{"formula": "Y5AlN6", "sg": "P-6m2", "xc": "r²SCAN", "remark": "doubtful: it includes the strain energy of another functional's geometry", "ΔE_f [eV per atom]": -1.7}
{"formula": "platinum monogermanide", "sg": "R-3m", "xc": "GGA-PBE", "remark": "doubtful", "density of states within about 0.2 eV of the Fermi energy [states/eV per atom]": 0.468}
{"formula": "TiTaC2", "sg": "P4/mmm", "xc": "GGA-PBE", "C13 [GPa]": 113.2, "C33 [GPa]": 651.2, "C44 [GPa]": 193.1, "Poisson's ratio (Hill)": 0.201, "longitudinal wave velocity of the polycrystalline aggregate [km s⁻¹]": 7.708, "transverse elastic wave velocity in the polycrystal [km s⁻¹]": 4.717}
{"formula": "TiTa4Ni3", "sg": "I4/mcm", "xc": "GGA-PBE", "V/N [A^3/atom]": 15}
{"formula": "ZrMoS4", "sg": "P-6m2", "xc": "rVV10", "V/N [A^3/atom]": 21}
{"formula": "Ga2B2N3As", "sg": "Pmm2", "xc": "r2SCAN+rVV10", "m_e* [mₑ]": 0.36}
{"formula": "ordered Hf2Al0.5Ga0.5", "sg": "P4/nbm", "xc": "PET-MAD-S 1.6 (machine-learned potential)", "compression modulus [GPa]": 92}
{"formula": "Au3In4Sn2", "sg": "P-3m1", "case": "+2.25% strain along [0001], no Poisson relaxation", "xc": "r²SCAN", "density of states within about 0.2 eV of the Fermi energy [states/eV per atom]": 0.352, "strain energy [meV atom⁻¹]": 4.070, "σ (uniaxial, tension positive) [GPa]": 2.326}
{"formula": "CsCl-type VFe", "lab value": "saturation moment per atom = 0.49 μB (CuZn type, 0 K, ordered state)", "xc": "GGA-PBEsol", "net magnetization [μB per atom]": 0.4}
{"formula": "ordered Ta0.8Nb0.2C", "sg": "I4/mmm", "case": "at 2 gigapascals", "xc": "GGA-PBE", "V/N [A^3/atom]": 11}
{"formula": "Bi2Sb4Se3Te6", "case": "2D slab, biaxially strained in plane by +2%", "xc": "PET-OMat-S+D3(BJ) (machine-learned potential)", "strain energy [meV atom⁻¹]": 5.426, "average in-plane stress σ_2D (+ tensile, − compressive) [N/m]": 1.361}
{"formula": "TaZr3Si3Ge", "sg": "Pmm2", "xc": "GGA-PBEsol", "crystal density [g/cc]": 7.353, "average distance from each atom to its closest neighbor [Å]": 2.670, "lattice constant a [Å]": 3.817, "b-axis lattice constant [Å]": 4.769, "unit-cell parameter c [Å]": 7.588, "Zr-site bond length averaged over the 12 nearest neighbours [Å]": 2.936}
{"formula": "W2V5N7", "sg": "P-6m2", "xc": "PET-OMat-S (machine-learned potential)", "ΔE_f [eV per atom]": -1.0}
{"formula": "Ag2CuBi", "sg": "Pmm2", "xc": "r²SCAN", "density of states within about 0.2 eV of the Fermi energy [states/eV per atom]": 0.347}
{"formula": "scandium niobate", "sg": "Cmmm", "case": "+3.6% shear, axes [100] and [001]", "lab value": "ScNbO4 (P2/c): optical gap = 4.8 eV (from a fit with excitons, not a Tauc plot, at room temperature, by diffuse reflectance, on a powder)", "xc": "r²SCAN", "calculated minimum direct band gap [eV]": 2.651}
{"formula": "WSiO4", "sg": "P-421m", "xc": "CHGNet 0.3.0 (machine-learned potential)", "min. optical phonon freq. at Γ (imag. as negative) [cm^-1]": 104.2}
{"formula": "PtPdNi2Si4", "sg": "Pm", "case": "+1% biaxial strain in the (001) plane", "xc": "GGA-PBE", "V/N [A^3/atom]": 14}
{"formula": "Hf2ZrS2Se4", "case": "2D slab, uniaxially strained in-plane by +2.25%, normal to a shortest lattice vector, remaining dimensions unchanged", "xc": "r2SCAN+rVV10", "remark": "doubtful", "m_e* [mₑ]": 0.45}
{"formula": "Ni3Al5", "sg": "P4/mmm", "xc": "EAM (force field)", "remark": "doubtful: it relaxed to a cell whose proportions differ from the given one's by over 8%", "V/N [A^3/atom]": 12}
{"formula": "La3TiAl2O9", "sg": "Cmmm", "xc": "MACE-MPA-0 (machine-learned potential)", "remark": "without LO-TO splitting", "highest-frequency Γ mode without LO–TO splitting [cm^-1]": 691}
{"formula": "NaNbS2", "sg": "P6_3/mmc", "case": "(0001) plane strained biaxially by -2.25%", "lab value": "unstrained NaNbS2 (P63/mmc): volume = 17.81 Å³/atom (diffraction)", "xc": "GGA-PBE", "V/N [A^3/atom]": 17}
{"formula": "ZrGe2SiO8", "sg": "Imm2", "case": "at 4 gigapascals", "xc": "r²SCAN", "calculated minimum direct band gap [eV]": 2.865}
{"formula": "AgAlSSe", "sg": "R3m", "xc": "MACE-MPA-0 (machine-learned potential)", "remark": "without LO-TO splitting", "highest-frequency Γ mode without LO–TO splitting [cm^-1]": 496}
{"formula": "ZrSeS", "sg": "P3m1", "case": "fixed SnSeS cell", "xc": "PBE+D3(BJ)", "directionally averaged hole effective mass (harmonic mean) [mₑ]": 0.623}